Calculated properties

B1WC predicts that rhombohedral LaGaO₃ in #167 (uniaxially strained by +1.2% along [11̄00]) has a theoretical lowest direct bandgap of 5.249 eV. Measurements on unstrained LaGaO3 (Pnma) find a band gap of 4.4 eV.
SOGGA gives La1 Li1 S1 Se2 Sr1 in #63 a theoretical lowest direct bandgap of 1.872 eV.
LDA predicts that N4 Sc2 Zn1 Zr1 in #82 has a theoretical lowest direct bandgap of 2.653 eV.
N12-SX predicts that Li2BaSnTe2Se2 in Fmm2 (on the lattice of Li2SrSnTe2Se2) has a theoretical lowest direct bandgap of 1.760 eV.
optB88-vdW gives Cd2 Hg1 Se1 Te2 in #5 a theoretical lowest direct bandgap of 0.602 eV.
DD-RSH-CAM gives CdZn5S4Se2 in P3m1 (at 1 GPa) a theoretical lowest direct bandgap of 3.164 eV.
optB88-vdW gives cubic CaGeO3 perovskite in Pm-3m a theoretical lowest direct bandgap of 1.573 eV.
HSE06 gives Ag2 Cd1 S2 Se2 Si1 in #42 a theoretical lowest direct bandgap of 1.752 eV.
vdW-DF3-opt1 gives S3 Se2 Te1 Zn6 in #156 ((0001) biaxial strain, ε = +0.75%) (remark: doubtful: the gap is so narrow that the bands may be crossed or inverted) a theoretical lowest direct bandgap of 0.141 eV.
r2SCAN gives Cd1 K2 S4 Sn1 in #5 (uniaxially strained by +0.8% along [010]) a theoretical lowest direct bandgap of 2.417 eV.
HSE06 gives Al2 Te4 Zn1 in #111 a theoretical lowest direct bandgap of 2.316 eV.
r2SCAN predicts that cubic AlN in #216 (+2.25% [110]/[001] shear strain) has a theoretical lowest direct bandgap of 4.788 eV. When AlN (F-43m) is measured, the smallest direct gap is 5.93 eV (film, spectroscopic ellipsometry).
HSE06 gives CaY2TiO6 in R3 a theoretical lowest direct bandgap of 5.363 eV.
PBEsol predicts that O6 Os1 Sr2 in #147 (remark: doubtful: two programs disagree under PBEsol) has a theoretical lowest direct bandgap of 1.170 eV.
HSE06 gives monoclinic AlNbO₄ (uniaxially strained by +1.5% along [010]) a theoretical lowest direct bandgap of 5.313 eV.
HSE06 predicts that Ge5 Pb1 Si2 in #25 (remark: doubtful) has a theoretical lowest direct bandgap of 0.402 eV.
M05-2X gives Au1 Ba1 Na1 Se1 Te1 in #3 a theoretical lowest direct bandgap of 5.376 eV.
HSE06+D3(BJ) predicts that S2 Se1 in #5 has a theoretical lowest direct bandgap of 2.800 eV.
DSH predicts that Br3 Cl1 K1 O1 V1 in #1 ((001) biaxial strain, ε = +1.5%) has a theoretical lowest direct bandgap of 3.643 eV.
HSEsol predicts that LaLuO3 in Pnma has a theoretical lowest direct bandgap of 6.246 eV. In experiments on it, the optical gap is 5.6 eV (at an unstated temperature, on a single crystal).
HSE06 predicts that As1 F5 O1 Rb2 in #107 (+1% (110) biaxial strain, out-of-plane dimension fixed) has a theoretical lowest direct bandgap of 5.466 eV.
r2SCAN50 gives post-perovskite MgGeO₃ (+2.25% strain along [010], no Poisson relaxation) a theoretical lowest direct bandgap of 8.146 eV. In the lab, unstrained MgGeO3 (Pbca) shows an optical gap of 5.68 eV (polycrystal, 295 K, diffuse reflectance).
N12-SX gives Mo1 S4 W1 in #187 ((0001) biaxial strain, ε = +3%) a theoretical lowest direct bandgap of 1.572 eV. In the lab, unstrained Mo0.5W0.5S2 (alloy, P63/mmc) shows a smallest direct gap of 1.86 eV (300 K, A exciton transition energy, exciton binding not added).
HSE06 predicts that β-cristobalite-type GeO₂ in #122 (+3% (001) biaxial strain, out-of-plane dimension fixed) has a theoretical lowest direct bandgap of 5.828 eV. Experiment gives unstrained GeO2 (rutile, P42/mnm) a band gap of 4.68 eV (10 K, optical absorption).